Formula; Symmetry; Case; Functional; Remark; Result; experimental value
In7GaSe4S4; P1; neutral Se_i, 32-atom supercell; HSE06+D3(BJ); -; "computed widest gap near the Fermi level 1.272 eV; computed gap between filled and empty levels 1.272 eV"; -
In3Ga2P4As; Cm; Hg_Ga (site 2 of 2), substitution level 1/6; DFT-LDA; -; "computed widest gap near the Fermi level 0.308 eV; computed gap between filled and empty levels 0.000 eV"; -
rock-salt MgSe; Fm-3m; In_Mg, substitution level 1/27; r2SCAN+D3(BJ); -; "computed widest gap near the Fermi level 1.556 eV; computed gap between filled and empty levels 0.000 eV"; undoped MgSe (zincblende, F-43m): band gap 4.0 eV
RbNaPtAs2; C2/c; neutral Li_i, 30-atom supercell; vdW-DF; -; "computed widest gap near the Fermi level 0.200 eV; computed gap between filled and empty levels 0.000 eV"; -
Tl2GeF6; Fm-3m; O_F, substitution level 1/24; GGA-PBEsol; doubtful: the cell's symmetry or starting geometry may have kept it from a lower structure; computed widest gap near the Fermi level 3.698 eV; -
Mo4S5Se2Te; -; sheet; GFN1-xTB (tight binding); -; "computed widest gap near the Fermi level 1.335 eV; computed gap between filled and empty levels 1.335 eV"; -
InGa2As3; P-4m2; Be substituting for Ga (site 2 of 3), 1 in 8; GGA-PBEsol; -; "computed widest gap near the Fermi level 0.239 eV; computed gap between filled and empty levels 0.000 eV"; -
Al3B5P5As3; P3m1; -; HSE06 hybrid DFT; -; "computed widest gap near the Fermi level 0.331 eV; computed gap between filled and empty levels 0.331 eV"; -
thortveitite-type Sc2Si2O7; -; vanadium at the Si position, substitution level 1/8; PBE0-1/3; -; "computed widest gap near the Fermi level 5.086 eV; computed gap between filled and empty levels 5.086 eV; net spin moment of the cell 1 μB; largest spin moment on one atom 0.795 μB"; -
Ga4Al2As5Sb; P1; -; HSE06 hybrid DFT; -; "computed widest gap near the Fermi level 1.294 eV; computed gap between filled and empty levels 1.294 eV"; -
Zn2SeTe; R3m; neutral V_Zn (site 2 of 8), 48-atom supercell; r2SCAN meta-GGA; -; "computed widest gap near the Fermi level 1.028 eV; computed gap between filled and empty levels 0.000 eV"; undoped ZnSe0.5Te0.5 (alloy, F-43m): band gap 2.3 eV
ZnAl2O4 spinel; Fd-3m; -; r2SCAN meta-GGA; -; "computed widest gap near the Fermi level 4.769 eV; computed gap between filled and empty levels 4.769 eV"; -
Cd4Sn5GeO16; P-1; neutral Sn_i, 26-atom supercell; DD-RSH-CAM+SOC; -; "computed widest gap near the Fermi level 2.250 eV; computed gap between filled and empty levels 2.250 eV"; -
Cd5S3Se2; Imm2; -; EV93; -; "computed widest gap near the Fermi level 1.424 eV; computed gap between filled and empty levels 1.424 eV"; -
MgBeSi2P4; I-4; Pb_Si (site 2 of 2), substitution level 1/10; r2SCAN meta-GGA; -; "computed widest gap near the Fermi level 1.532 eV; computed gap between filled and empty levels 1.532 eV"; -
Cs2NaFeBr6; I4/mmm; neutral Na interstitial, 30-atom cell; DD-RSH-CAM; "not the ground state; doubtful"; computed widest gap near the Fermi level 3.362 eV; -
Mg3Cd3S2Se4; P3m1; Hg_Cd (next to 3 S and 1 Se), substitution level 1/12; r2SCAN+rVV10; -; "computed widest gap near the Fermi level 1.400 eV; computed gap between filled and empty levels 1.400 eV"; -
ScCuSnS3; Cmc21; neutral Sn vacancy, 36-atom cell; DFT-LDA; -; "computed widest gap near the Fermi level 1.199 eV; computed gap between filled and empty levels 0.000 eV"; -
Zn2HfO4; C2/m; -; HSE06 hybrid DFT; -; "computed widest gap near the Fermi level 4.547 eV; computed gap between filled and empty levels 4.547 eV"; -
SrLu2O4; Fddd; K_Sr, substitution level 1/4; GGA-PBEsol; doubtful: it relaxed to a cell whose proportions differ from the given one's by over 8%; "computed widest gap near the Fermi level 3.159 eV; computed gap between filled and empty levels 0.000 eV"; -
1T-TiS2; P-3m1; -; HSE06+D3(BJ); -; "computed widest gap near the Fermi level 0.584 eV; computed gap between filled and empty levels 0.584 eV"; band gap 0.3 eV (give or take 0.1, an indirect gap, at an unstated temperature, by angle-resolved photoemission, on a nearly stoichiometric sample)
Cd3ZnSe4; P-43m; neutral Zn_i, 32-atom supercell; vdW-DF-cx; -; "computed widest gap near the Fermi level 0.650 eV; computed gap between filled and empty levels 0.650 eV"; -
Cd4S3Se; Pmn2_1; Ga_Cd (site 1 of 3), substitution level 1/16; N12; -; "computed widest gap near the Fermi level 1.056 eV; computed gap between filled and empty levels 0.000 eV"; -
MgBiO3; R3; -; r2SCAN meta-GGA; -; "computed widest gap near the Fermi level 1.253 eV; computed gap between filled and empty levels 1.253 eV"; -